{"formula": "Fe4V2O11", "sg": "P321, no. 150", "xc": "r2SCAN+rVV10", "heat of formation [eV/atom]": -2.0}
{"formula": "LiMg2Cd2P3", "sg": "P21/m", "xc": "PBEsol", "heat of formation [eV/atom]": -0.4}
{"formula": "Ta14Re2PdSe2", "sg": "I4/mmm", "xc": "r2SCAN+rVV10", "heat of formation [eV/atom]": -0.3}
{"formula": "Hf3V3Ga2B", "sg": "P-62m", "xc": "r2SCAN", "heat of formation [eV/atom]": -0.5}
{"formula": "ReB2-type manganese diboride", "case": "spin polarization neglected", "xc": "PBE", "heat of formation [eV/atom]": -0.4, "measured": "MnB2 (hexagonal, P6/mmm): formation enthalpy -94.1 kJ/mol (298.15 K)"}
{"formula": "Cs6SrS4", "sg": "P63mc, no. 186", "xc": "r2SCAN", "heat of formation [eV/atom]": -1.4}
{"formula": "La3Au3Sb4", "sg": "I-43d", "xc": "r2SCAN", "heat of formation [eV/atom]": -1.1}
{"formula": "MgPdTe", "sg": "F-43m", "xc": "PBE", "heat of formation [eV/atom]": -0.7}
{"formula": "Lu3SiC", "sg": "Pm-3m, no. 221", "xc": "r2SCAN", "heat of formation [eV/atom]": -0.6}
{"formula": "gallium chloride (GaCl3)", "sg": "C2/m, no. 12", "xc": "r2SCAN+D4", "heat of formation [eV/atom]": -1.3, "measured": "formation enthalpy -525 kJ/mol (298 K, thermochemical tables)"}
{"formula": "vanadium(IV) oxide (VO2)", "sg": "Pnma, no. 62", "xc": "PBE", "heat of formation [eV/atom]": -2.2, "measured": "V2O4 (P21/c): formation enthalpy -342 kcal/mol (298 K)"}
{"formula": "LuScRuCu", "sg": "P4/nmm, no. 129", "xc": "r2SCAN", "heat of formation [eV/atom]": -0.4}
{"formula": "Cs2Au3S2F", "sg": "R-3m", "xc": "PBE", "heat of formation [eV/atom]": -0.9}
{"formula": "ordered Cs0.25Rb0.75Cl", "sg": "Im-3m, no. 229", "xc": "PBE0", "heat of formation [eV/atom]": -2.0}
{"formula": "CuFe3S5", "sg": "Cc, no. 9", "xc": "r2SCAN", "heat of formation [eV/atom]": -0.5}
{"formula": "Mn5O6", "sg": "C2, no. 5", "xc": "r2SCAN", "heat of formation [eV/atom]": -1.9}
{"formula": "La2Ti2Ge2O11", "sg": "Cm, no. 8", "xc": "r2SCAN", "heat of formation [eV/atom]": -2.9}
{"formula": "ThHfSe4", "sg": "P2/c, no. 13", "xc": "r2SCAN+rVV10", "heat of formation [eV/atom]": -1.7}
{"formula": "BaPdTe", "sg": "P63mc", "xc": "PBE", "heat of formation [eV/atom]": -1.1}
{"formula": "HfPd", "sg": "P4/mmm, no. 123", "xc": "r2SCAN", "heat of formation [eV/atom]": -0.6, "measured": "HfPd (Cmcm): formation enthalpy -134.8 kJ/mol, or -0.6986 eV/atom (high-temperature mixing calorimetry at 1400 K)"}
{"formula": "CoMn2Br6", "sg": "Pnnm, no. 58", "xc": "r2SCAN+U", "heat of formation [eV/atom]": -1.0}
{"formula": "LiYb2ZnIn2", "sg": "P-6m2", "xc": "r2SCAN", "heat of formation [eV/atom]": -0.4}
{"formula": "Ir2ZrGa", "sg": "P63/mmc", "xc": "PBE", "heat of formation [eV/atom]": -0.7}
{"formula": "SrCd2Si2", "sg": "I4/mmm, no. 139", "xc": "r2SCAN", "heat of formation [eV/atom]": -0.3}
{"formula": "Cs2CaBeF6", "sg": "Fm-3m, no. 225", "xc": "r2SCAN0", "heat of formation [eV/atom]": -3.4}
{"formula": "BaEuSi2O6", "sg": "P21, no. 4", "xc": "r2SCAN", "heat of formation [eV/atom]": -3.2}
{"formula": "NaAg3Bi2O6", "sg": "P6322, no. 182", "xc": "r2SCAN", "heat of formation [eV/atom]": -0.9}
{"formula": "TiNi2Si2", "sg": "I4/mmm, no. 139", "xc": "r2SCAN", "heat of formation [eV/atom]": -0.6}
{"formula": "Sc2SI2", "sg": "R-3m", "xc": "r2SCAN+rVV10", "heat of formation [eV/atom]": -1.7}
{"formula": "pyrite-type ruthenia", "xc": "r2SCAN", "heat of formation [eV/atom]": -1.1, "measured": "RuO2 (P42/mnm): formation enthalpy -72.8 kcal/mol (298 K)"}
{"formula": "TiRuOsSi", "sg": "F-43m, no. 216", "xc": "r2SCAN", "heat of formation [eV/atom]": -0.8}
{"formula": "EuNi2Sb2", "sg": "I4/mmm", "xc": "PBE", "heat of formation [eV/atom]": -0.6}